{"formula": "TlInS2", "sg": "P212121", "xc": "evGW0 from r2SCAN", "evGW0 direct band gap [eV]": 3.21, "lab value": "TlInS2 (monoclinic layered, C2/c): smallest direct gap 2.28 eV (300 K, optical measurements)"}
{"formula": "barium silicide (BaSi2)", "sg": "P6/mmm, #191", "xc": "r2SCAN", "E_f [eV per atom]": -0.39, "lab value": "BaSi2 (Pnma): formation enthalpy -140 kJ/mol (powder, Knudsen effusion vapour pressures)"}
{"formula": "SnPbSeS", "sg": "Cm, #8", "xc": "HSE06", "calculated bandgap energy [eV]": 0.76}
{"formula": "Sc6HfC2N10", "sg": "C2/m, #12", "xc": "r2SCAN", "E_f [eV per atom]": -1.57}
{"formula": "NiAlSi", "sg": "P3m1", "xc": "r2SCAN", "net magnetic moment μ [μB per atom]": 0.00}
{"formula": "NaGeSi2BO8", "sg": "P-1", "xc": "r2SCAN+rVV10", "net magnetic moment μ [μB per atom]": 0.00}
{"formula": "(001) ZnNb2N surface", "sg": "Cmcm, #63", "xc": "r2SCAN", "γ_surf [J m-2]": 1.90}
{"formula": "RbTaO3", "sg": "Pm-3m", "xc": "HSE06", "V/N [A^3/atom]": 13.1, "lab value": "RbTaO3 (C2/m): volume 16.53 Å³/atom (diffraction)"}
{"formula": "Al3Mn2", "sg": "P4_132, #213", "xc": "r2SCAN", "E_f [eV per atom]": -0.20, "lab value": "Al3Mn2 (phase not stated): formation enthalpy -15.3 kcal/mol (298 K)"}
{"formula": "Al4Hf12C9", "sg": "P-3m1, #164", "xc": "r2SCAN", "calculated density [g/cc]": 11.05, "cohesive energy [eV per atom]": 7.30, "density of states at the Fermi level [per eV per atom]": 0.161}
{"formula": "AsSeF", "sg": "Pmn2_1, #31", "xc": "r2SCAN+rVV10", "calculated density [g/cc]": 4.14, "energy relative to competing phases [meV atom⁻¹]": 32, "cohesive energy [eV per atom]": 3.28}
{"formula": "SnRaO3", "sg": "P6_3/mmc, #194", "xc": "HSE06", "calculated bandgap energy [eV]": 3.10}
{"formula": "InCd2CuSe4", "sg": "Cm, #8", "xc": "r2SCAN+rVV10", "calculated bandgap energy [eV]": 0.00, "lab value": "InCd2CuSe4 (alloy, F-43m): band gap 1.05 eV"}
{"formula": "SnAl2Mn3", "sg": "P4/mmm, #123", "xc": "r2SCAN", "E_f [eV per atom]": -0.14}
{"formula": "(10-12) hexagonal digallium trisulfide surface", "xc": "r2SCAN", "γ_surf [J m-2]": 0.47}
{"formula": "Sr4Ba3Ge13", "sg": "P3, #143", "xc": "r2SCAN", "V/N [A^3/atom]": 27.1}
{"formula": "SrPd5", "sg": "P6/mmm", "xc": "r2SCAN", "net magnetic moment μ [μB per atom]": 0.00}
{"formula": "In17Li3N18", "sg": "Cm, #8", "xc": "r2SCAN", "V/N [A^3/atom]": 14.8}
{"formula": "LiC2", "sg": "P6/mmm, #191", "xc": "r2SCAN", "calculated density [g/cc]": 2.57, "energy relative to competing phases [meV atom⁻¹]": 215, "cohesive energy [eV per atom]": 5.45, "density of states at the Fermi level [per eV per atom]": 0.07}
{"formula": "HfZr3Fe6Al2", "sg": "P3m1", "xc": "r2SCAN", "calculated density [g/cc]": 7.67, "energy relative to competing phases [meV atom⁻¹]": 6, "cohesive energy [eV per atom]": 5.20, "density of states at the Fermi level [per eV per atom]": 0.53}
{"formula": "La4CaTe4", "sg": "I4/m, #87", "xc": "r2SCAN", "calculated bandgap energy [eV]": 0.00}
{"formula": "zinc-blende manganese mononitride", "xc": "OFR2", "net magnetic moment μ [μB per atom]": 0.00}
{"formula": "Zn3Cu2SiS6", "sg": "P31m, #157", "xc": "HSE06", "calculated minimum direct band gap [eV]": 2.95, "calculated density [g/cc]": 3.96, "energy relative to competing phases [meV atom⁻¹]": 27}
{"formula": "GaWTe3", "sg": "P3", "xc": "r2SCAN+D4", "E_f [eV per atom]": -0.21}